Computed values

crystal & symmetry & experiment & theory & remark & bulk elastic modulus [GPa] \\
\hline
In$_{2}$AlAs$_{2}$Sb & No. 156 & - & DFT (PBEsol) & - & 55 \\
ordered Al$_{0.25}$Ga$_{0.75}$N & No. 215 & - & DFT (PBEsol) & - & 191 \\
Al3GaAs4 & Pm-3m & - & DFT (PBEsol) & - & 87 \\
cubic CdSe & No. 216 & CdSe (wurtzite, P63mc): bulk modulus = 53 GPa & Stillinger-Weber (force field) & - & 54 \\
YTaGa6 & I4mm & - & PET-MAD-S 1.6 (machine-learned potential) & doubtful: it relaxed to a cell whose proportions differ from the given one's by over 8% & 87 \\
FeCoTe2 & P-4m2 & - & DFT-LDA & - & 51 \\
CaZnCu4 & P-6m2 & - & MACE-MPA-0 (machine-learned potential) & - & 78 \\
HfMn$_{3}$Fe$_{3}$Si$_{6}$ & No. 3 & - & PET-OMat-S (machine-learned potential) & not the ground state & 170 \\
MnFeGe2 & P21 & - & SevenNet-l3i5 (machine-learned potential) & - & 154 \\
ordered Ba$_{0.25}$Sr$_{0.75}$Si$_{2}$ & No. 155 & - & PET-MAD-S 1.6 (machine-learned potential) & - & 58 \\
ordered Sc$_{0.25}$In$_{0.75}$N & No. 221 & - & MS2 & - & 185 \\
S & No. 221 & S (orthorhombic, Fddd): bulk modulus = 7.61 GPa & DFT (PBE) & - & 83 \\
Hf$_{2}$ZrCN$_{2}$ & No. 44 & - & PET-OMAD-S (machine-learned potential) & - & 242 \\
cubic HgTe & No. 216 & bulk modulus = 42.3 GPa (zincblende) & DFT (PBEsol) & - & 42 \\
ordered Sn$_{0.75}$Ge$_{0.25}$S$_{2}$ & No. 121 & - & PBE+D3(BJ) & - & 29 \\
ordered Sn$_{0.5}$Si$_{0.5}$C & No. 122 & - & PET-OMat-S (machine-learned potential) & - & 161 \\
cubic Ag$_{2}$O & No. 224 & - & MACE-MPA-0 (machine-learned potential) & - & 61 \\
ordered PdAs$_{1.5}$P$_{0.5}$ & No. 1 & - & DFT-LDA & - & 104 \\
LiCd & P4/mmm & - & MACE-MPA-0 (machine-learned potential) & doubtful & 26 \\
Li$_{2}$CdGeO$_{4}$ & No. 20 & - & MACE-MPA-0+D3(BJ) (machine-learned potential) & - & 79 \\
ordered InP$_{0.2}$As$_{0.8}$ & No. 160 & - & DFT (PBEsol) & - & 58 \\
TaNbGa6 & C2/m & - & DFT (PBE) & - & 128 \\
ordered InSe$_{0.75}$S$_{0.25}$ & No. 31 & - & PET-MAD-S 1.6+D3(BJ) (machine-learned potential) & - & 29 \\
LaLuRh6B4 & P6/mmm & - & SevenNet-0 (machine-learned potential) & - & 199 \\
Cu & No. 225 & bulk modulus = 140 GPa (293 K, soft) & MEAM (force field) & - & 142 \\
Cs$_{5}$Sr$_{2}$Bi$_{2}$Sb & No. 107 & - & PET-OMat-S+D3(BJ) (machine-learned potential) & - & 15 \\
ordered In$_{0.5}$Ga$_{0.5}$PN$_{2}$O & No. 1 & - & SevenNet-l3i5 (machine-learned potential) & - & 106 \\
Tl$_{3}$AsSeS$_{2}$ & No. 8 & - & MACE-MPA-0 (machine-learned potential) & - & 11 \\
Li2TaNbO6 & R-3 & - & SevenNet-l3i5+D3(BJ) (machine-learned potential) & - & 142 \\
ordered Mg$_{0.25}$Cd$_{0.25}$Zn$_{0.5}$O & No. 8 & - & DFT (PBEsol) & - & 125 \\
Li$_{3}$TlTe$_{2}$Se & No. 123 & - & PET-MAD-S 1.6 (machine-learned potential) & - & 30 \\
ordered Si$_{2.5}$Ge$_{1.5}$C & No. 8 & - & MACE-MPA-0 (machine-learned potential) & - & 91 \\